Ba₁₀InGa (I4/mmm) by DFT (r2SCAN) => density 3.840 g/cm³, mean distance to the nearest neighbour 3.939 Å, lattice constant a 6.072 Å, lattice constant c 36.55 Å, mean distance from Ga to its 8 nearest neighbours 3.584 Å, mean distance from In to its 8 nearest neighbours 3.584 Å
PbSi6C (P3m1) by DFT (r2SCAN) => density 4.170 g/cm³, mean distance to the nearest neighbour 2.237 Å, lattice constant a 3.378 Å, lattice constant c 15.62 Å, mean distance from the Pb site to its first shell of neighbours 2.481 Å
CaFeOS (Cmc21) by DFT (r2SCAN) => density 3.514 g/cm³, mean distance to the nearest neighbour 2.080 Å, lattice constant a 3.751 Å, lattice constant b 6.505 Å, lattice constant c 11.15 Å, mean distance from the Fe site to its first shell of neighbours 1.860 Å
OsIr₃ (Cmmm) by DFT (r2SCAN) => density 22.51 g/cm³, mean distance to the nearest neighbour 2.708 Å, lattice constant a 5.429 Å, lattice constant b 7.698 Å, lattice constant c 2.708 Å, mean distance from the Os site to its 12 nearest neighbours 2.715 Å
ScAs3S6 (R3m) by r2SCAN+D3(BJ) => density 3.766 g/cm³, mean distance to the nearest neighbour 2.515 Å, lattice constant a 3.628 Å, lattice constant c 53.62 Å, mean distance from the S site to its first shell of neighbours 2.584 Å
PbInN (P4/nmm) by DFT (r2SCAN) => density 9.048 g/cm³, mean distance to the nearest neighbour 2.174 Å, lattice constant a 3.934 Å, lattice constant c 7.971 Å, mean distance from the Pb site to its 5 nearest neighbours 2.689 Å
Ga₂Se₂S₃ (C2/m) by r2SCAN+D3(BJ) => density 4.106 g/cm³, mean distance to the nearest neighbour 2.357 Å, lattice constant a 12.21 Å, lattice constant b 3.625 Å, lattice constant c 8.851 Å, β of the conventional cell 125.7 °
NaBaAgPbSe₄ (I4̄) by DFT (r2SCAN) => density 5.497 g/cm³, mean distance to the nearest neighbour 2.784 Å, lattice constant a 7.521 Å, lattice constant c 8.452 Å, mean distance from the Pb site to its 4 nearest neighbours 2.650 Å
W₄Nb₃Mo (Cm) by DFT (r2SCAN) => density 13.95 g/cm³, mean distance to the nearest neighbour 2.756 Å, lattice constant a 5.551 Å, lattice constant b 9.065 Å, lattice constant c 5.569 Å, β of the conventional cell 109.5 °
Cs₂SnBr₃ClI₂ (Fmm2) by DFT (r2SCAN) => density 4.273 g/cm³, mean distance to the nearest neighbour 2.938 Å, lattice constant a 10.92 Å, lattice constant b 11.46 Å, lattice constant c 11.35 Å, mean distance from Br to its nearest neighbour 2.646 Å
Hf₃NbCN₃ (I4mm) by DFT (r2SCAN) => density 12.19 g/cm³, mean distance to the nearest neighbour 2.226 Å, lattice constant a 4.522 Å, lattice constant c 9.094 Å, mean distance from the Nb site to its 6 nearest neighbours 2.281 Å
LaAu₅ (P6/mmm) by DFT (r2SCAN) => density 14.74 g/cm³, mean distance to the nearest neighbour 2.878 Å, lattice constant a 5.561 Å, lattice constant c 4.726 Å, mean distance from the Au site to its first shell of neighbours 2.831 Å
HfSn3S8 (P-3m1) by r2SCAN+D3(BJ) => density 4.763 g/cm³, mean distance to the nearest neighbour 2.562 Å, lattice constant a 7.317 Å, lattice constant c 5.948 Å, mean distance from Hf to its 6 nearest neighbours 2.563 Å, mean distance from Sn to its 6 nearest neighbours 2.569 Å
Cd₂Pb₂STe₃ (P3m1) by DFT (r2SCAN) => density 5.760 g/cm³, mean distance to the nearest neighbour 2.836 Å, lattice constant a 4.663 Å, lattice constant c 16.14 Å, mean distance from the Pb site to its 4 nearest neighbours 3.031 Å
Ba₃Rh₆Zn₂Cd (C2/m) by DFT (r2SCAN) => density 7.275 g/cm³, mean distance to the nearest neighbour 2.647 Å, lattice constant a 7.829 Å, lattice constant b 13.56 Å, lattice constant c 6.058 Å, β of the conventional cell 115.4 °
Zn₆SSeTe₄ (P3m1) by DFT (r2SCAN) => density 5.383 g/cm³, mean distance to the nearest neighbour 2.530 Å, lattice constant a 4.187 Å, lattice constant c 20.60 Å, mean distance from the Zn site to its 4 nearest neighbours 2.570 Å
Mg₂Sc₂Ag₃Zn (P4̄m2) by DFT (r2SCAN) => density 5.899 g/cm³, mean distance to the nearest neighbour 2.881 Å, lattice constant a 4.721 Å, lattice constant c 6.664 Å, mean distance from the Ag site to its 8 nearest neighbours 2.893 Å
As₂Sb₂SeSTe₄ (P2/m) by r2SCAN+D3(BJ) => density 5.946 g/cm³, mean distance to the nearest neighbour 2.782 Å, lattice constant a 7.058 Å, lattice constant b 4.045 Å, lattice constant c 10.19 Å, β of the conventional cell 103.1 °
BaCd₂P₂ (P3̄m1) by DFT (r2SCAN) => density 5.462 g/cm³, mean distance to the nearest neighbour 2.789 Å, lattice constant a 4.426 Å, lattice constant c 7.601 Å, mean distance from the Ba site to its 6 nearest neighbours 3.263 Å; vs measured: a = 4.402 Å (powder, Guinier X-ray diffraction)
Cu₃P (P6₃22) by DFT (r2SCAN) => density 6.624 g/cm³, mean distance to the nearest neighbour 2.289 Å, lattice constant a 5.398 Å, lattice constant c 4.402 Å, mean distance from the P site to its 6 nearest neighbours 2.289 Å; vs measured: Cu3P (Cu3As type): density 7.15 g/cm³ (298 K)
Ba2IrNiO6 (Fm-3m) by DFT-PBEsol => density 8.182 g/cm³, mean distance to the nearest neighbour 2.130 Å, lattice constant a 7.961 Å, mean distance from the Ba site to its 12 nearest neighbours 2.815 Å
Zr2O (P-3m1) by DFT (r2SCAN) => density 6.828 g/cm³, mean distance to the nearest neighbour 2.320 Å, lattice constant a 3.275 Å, lattice constant c 5.197 Å, mean distance from the O site to its 6 nearest neighbours 2.320 Å
Co₄HfGa₃ (Im3̄m) by DFT (r2SCAN) => density 10.27 g/cm³, mean distance to the nearest neighbour 2.539 Å, lattice constant a 5.864 Å, mean distance from Ga to its 8 nearest neighbours 2.539 Å, mean distance from Hf to its 8 nearest neighbours 2.539 Å
BaGe2 (P-3m1) by DFT (r2SCAN) => density 5.602 g/cm³, mean distance to the nearest neighbour 2.849 Å, lattice constant a 4.243 Å, lattice constant c 5.372 Å, mean distance from the Ge site to its 3 nearest neighbours 2.621 Å; vs measured: BaGe2 (orthorhombic BaSi2 type, Pnma): density 5.14 g/cm³